{"compound": "orthorhombic TaSc3O7", "space_group": "#20", "method": "MACE-MPA-0 (machine-learned potential)", "average volume per atom [Å3/atom]": 12}
{"compound": "SiO2", "space_group": "C2", "system": "+2% biaxial strain in the (001) plane", "method": "Tersoff (force field)", "average volume per atom [Å3/atom]": 19, "measured": "unstrained SiO2 (P3121): volume = 12.58 Å³/atom (diffraction)"}
{"compound": "tetragonal In16CoFe2Y4", "space_group": "#123", "method": "DFT (PBE)", "average volume per atom [Å3/atom]": 23}
{"compound": "monoclinic Ni2Pt3Co", "space_group": "#12", "method": "EAM (force field)", "average volume per atom [Å3/atom]": 13}
{"compound": "NiAs-type CrSb", "space_group": "P63/mmc", "system": "at 15 GPa", "method": "DFT (r2SCAN)", "remark": "doubtful", "average volume per atom [Å3/atom]": 18, "measured": "CrSb (P63/mmc) at ambient pressure: volume = 19.88 Å³/atom (diffraction)"}
{"compound": "hexagonal InMo3Se3", "space_group": "#176", "system": "under uniaxial strain of +3% in the [11-20] direction", "method": "PET-OMat-S (machine-learned potential)", "average volume per atom [Å3/atom]": 23}
{"compound": "rhombohedral Ti2CN", "space_group": "#166", "system": "under uniaxial strain of +4.5% in the [1-100] direction", "method": "GFN1-xTB (tight binding)", "average volume per atom [Å3/atom]": 10}
{"compound": "alpha-TeVO4", "method": "PET-OMat-S (machine-learned potential)", "average volume per atom [Å3/atom]": 13, "measured": "volume = 13.41 Å³/atom (diffraction)"}
{"compound": "cubic Cu4OS", "space_group": "#215", "system": "under uniaxial strain of +1% in the [111] direction", "method": "DFT (PBEsol)", "average volume per atom [Å3/atom]": 16}
{"compound": "rhombohedral Zn3Cd2S3Se2", "space_group": "#160", "method": "Stillinger-Weber (force field)", "average volume per atom [Å3/atom]": 23}
{"compound": "hexagonal ZrTiN2", "space_group": "#187", "method": "DFT (PBEsol)", "average volume per atom [Å3/atom]": 11}
{"compound": "Ga2AlAs3", "space_group": "Imm2", "system": "+0.75% biaxial strain in the (001) plane", "method": "DFT (r2SCAN)", "average volume per atom [Å3/atom]": 23}
{"compound": "tetragonal Ni8CAs", "space_group": "#123", "method": "DFT (PBEsol)", "average volume per atom [Å3/atom]": 12}
{"compound": "orthorhombic TiHfSrBaO6", "space_group": "#47", "method": "MACE-MPA-0 (machine-learned potential)", "average volume per atom [Å3/atom]": 14}
{"compound": "trigonal WCs4TeO6", "space_group": "#143", "method": "PET-OMAD-S (machine-learned potential)", "average volume per atom [Å3/atom]": 27}
{"compound": "W2AuAl5", "space_group": "P4/mmm", "system": "at 10 GPa", "method": "PET-OMAD-S (machine-learned potential)", "average volume per atom [Å3/atom]": 14}
{"compound": "orthorhombic SnPdPtSi", "space_group": "#26", "system": "under biaxial strain of -0.5% in the (010) plane", "method": "PET-OMat-S (machine-learned potential)", "average volume per atom [Å3/atom]": 18}
{"compound": "tetragonal PaNa3F8", "space_group": "#139", "system": "under uniaxial strain of +1.2% in the [001] direction", "method": "DFT (PBEsol)", "average volume per atom [Å3/atom]": 14, "measured": "unstrained PaNa3F8 (I4/mmm): volume = 13.79 Å³/atom (diffraction)"}
{"compound": "tetragonal Ti3ZrO8", "space_group": "#115", "system": "under uniaxial strain of +1.5% in the [001] direction", "method": "rigid-ion Morse (force field)", "average volume per atom [Å3/atom]": 12}
{"compound": "YbGeAsCl", "space_group": "R3m", "method": "rev-vdW-DF2", "average volume per atom [Å3/atom]": 25}
{"compound": "Pd5Ni3Cu2C2", "space_group": "F-43m", "method": "DFT (PBE)", "average volume per atom [Å3/atom]": 12}
{"compound": "cinnabar-type HgTe", "method": "PET-MAD-S 1.6 (machine-learned potential)", "average volume per atom [Å3/atom]": 33, "measured": "HgTe (F-43m): volume = 33.50 Å³/atom (diffraction)"}
{"compound": "MoSi2-type Ni2Ta", "system": "pressurized to 3 GPa", "method": "DFT (PBEsol)", "average volume per atom [Å3/atom]": 13, "measured": "Ni2Ta (I4/mmm) at ambient pressure: volume = 13.11 Å³/atom (diffraction)"}
{"compound": "zinc-blende CdSe", "space_group": "F-43m", "method": "MS2", "average volume per atom [Å3/atom]": 29, "measured": "CdSe (P63mc): volume = 28.05 Å³/atom (diffraction)"}